First-principles data

Q: What does r2SCAN give for strontium yttrium fluoride (SrYF5) (P4/mmm, tetragonal) (cell parameters taken from SrLaF5)?
A: The me* is 0.64 m_e.

Q: What does HSE12 give for NbMoWReSe8 (Pmm2, orthorhombic) (+0.75% equibiaxial strain in (010))?
A: The theoretical electronic band gap is 0.00 eV.

Task: estimate the PBEsol result for intermetallic ScNiGa (P-62m, hexagonal) (+3% strain along the [1-100] axis, no transverse cell relaxation) (remark: doubtful).
Answer: density of electronic states g(E) within roughly 0.2 eV on either side of the Fermi level 0.753 states/eV per atom and strain energy Es 7.166 meV/atom

Q: What does MACE-MPA-0 (machine-learned potential) give for ordered LaP0.5As0.5 (P4/mmm, tetragonal)?
A: The K0 is 65 GPa.

Q: What does MACE-MPA-0 (machine-learned potential) give for Ca3TeO6 (R-3, rhombohedral)?
A: The polycrystalline shear modulus in the Voigt-Reuss-Hill approximation is 59.10 GPa, the Young's modulus (Voigt–Reuss–Hill average) is 148.9 GPa, the elastic tensor component C11 is 201.9 GPa, the elastic tensor component C12 is 77.43 GPa, the elastic tensor component C13 is 50.35 GPa and the elastic tensor component C33 is 176.1 GPa.

Task: estimate the r2SCAN result for intermetallic Lu5Ru4In (P4/mmm, tetragonal).
Answer: heat of formation -0.53 eV atom⁻¹

Task: estimate the LDA result for 1T-PtSe2 (+2.25% equibiaxial strain in (0001)) (remark: without LO-TO splitting).
Answer: maximum zone-center phonon frequency (no LO-TO splitting) 214 cm-1

Q: What does HISS give for intermetallic V3Hf4Ga (Pmmm, orthorhombic)?
A: The density of electronic states g(E) within roughly 0.2 eV on either side of the Fermi level is 0.299 states/eV per atom, the spin polarization around the Fermi energy is -85.80 % and the maximum local spin moment is 2.529 μB.

Task: estimate the PBEsol result for intermetallic Ti2CrAg (P4/mmm, tetragonal) (cell parameters taken from Zr2CrAg).
Answer: K0 44 GPa

Task: estimate the PBEsol result for Cs2KRbTe6 (Cm).
Answer: Debye temperature from elastic constants 133.8 K

Task: estimate the HSE06+D3(BJ) result for C4H6N4O3Se2 (P-1, triclinic) ((100) plane strained biaxially by -2.4%, remaining dimensions unchanged).
Answer: theoretical lowest direct bandgap 4.189 eV

Q: What does LDA give for cesium manganese antimonide (CsMnSb) (P4/nmm, tetragonal) (remark: doubtful: it includes the strain energy of another functional's geometry)?
A: The heat of formation is -0.04 eV atom⁻¹.

Task: estimate the PBEsol result for niobium selenide (Nb3Se) (Pm-3n, cubic).
Answer: volume per atom 16.5 A^3/atom

Task: estimate the HSE06 result for orthorhombic perovskite CaZrO3 (+0.8% strain applied along the [010] axis).
Answer: onset energy of strong light absorption (abs. coeff. 10/μm) 5.910 eV, power reflection coefficient at 589 nm 11.28 %, RI at 589 nm 2.011, k at 589 nm 0.000, RI at 193 nm 2.798 and k at 193 nm 0.466
In the lab, unstrained CaZrO3 (orthorhombic perovskite, Pnma) shows a refractive index of 2.06 (at 589 nm, greatest principal value).

Task: estimate the SevenNet-l3i5+D3(BJ) (machine-learned potential) result for K2MoOCl5 (I4mm, tetragonal) (-2% strain applied along the [100] axis).
Answer: volume per atom 25.6 A^3/atom
When unstrained K2MoOCl5 (Pnma) is measured, the volume is 25.21 Å³/atom (diffraction).

Task: estimate the r2SCAN result for scandium gallium aluminum nitride (Sc3GaAl4N8) (Cm, monoclinic).
Answer: volume per atom 11.9 A^3/atom